DFT results

[hybrid DFT (HSE06)] TiLi2K2Se4 [C222]: average volume per atom = 27.5 Å^3/atom
[DFT-PBEsol] Hf2ScN [P63/mmc], -1.5% biaxial strain in the (10-10) plane: average volume per atom = 16.8 Å^3/atom
[DFT-PBEsol] AlAu6La2 [P-3m1]: average volume per atom = 20.9 Å^3/atom
[DFT-PBEsol] zircon-type LuVO4 [I41/amd], -1.5% biaxial strain in the (001) plane: average volume per atom = 12.4 Å^3/atom [measured: unstrained LuVO4 (I41/amd): volume = 12.80 Å³/atom (298 K, diffraction)]